r2SCAN gives Ta4N5 (space group I4/m) a V/N of 11.2 Å³/atom.
r²SCAN+rVV10 predicts that LiBiCl4 (space group Cmmm) has a V/N of 25.8 Å³/atom.
r2SCAN predicts that SrPd2Pb2 (space group P4/nmm) has a V/N of 25.2 Å³/atom.
r2SCAN predicts that ordered CuIn0.5Al0.5Se2 (space group I-4) has a V/N of 23.1 Å³/atom.
r2SCAN gives Mn2Pd5Sn (space group Pbam) a V/N of 15.6 Å³/atom.
r2SCAN predicts that lithium thiocyanate (space group Pnma) has a V/N of 15.1 Å³/atom.
When Y2Al3Si2 (C2/m) is measured, the volume is 19.11 Å³/atom (293 K, diffraction). r2SCAN gives Y2Al3Si2 (space group C2/m) a V/N of 19.0 Å³/atom.
r²SCAN+rVV10 gives Cd3Te2S (space group P3m1) a V/N of 31.2 Å³/atom.
Experimentally, Ca2GeO4 (Pnma) has a volume of 14.46 Å³/atom (295 K, diffraction). r2SCAN gives Ca2GeO4 (space group Pnma) a V/N of 14.4 Å³/atom.
When Y2P4O13 (C2221) is measured, the volume is 13.56 Å³/atom (diffraction). r2SCAN gives Y2P4O13 (space group C222_1) a V/N of 13.8 Å³/atom.
rev-vdW-DF2 gives TmTe5 (space group Cmcm) a V/N of 34.7 Å³/atom.
r²SCAN+rVV10 predicts that Li3P11 (space group Cm) has a V/N of 20.4 Å³/atom.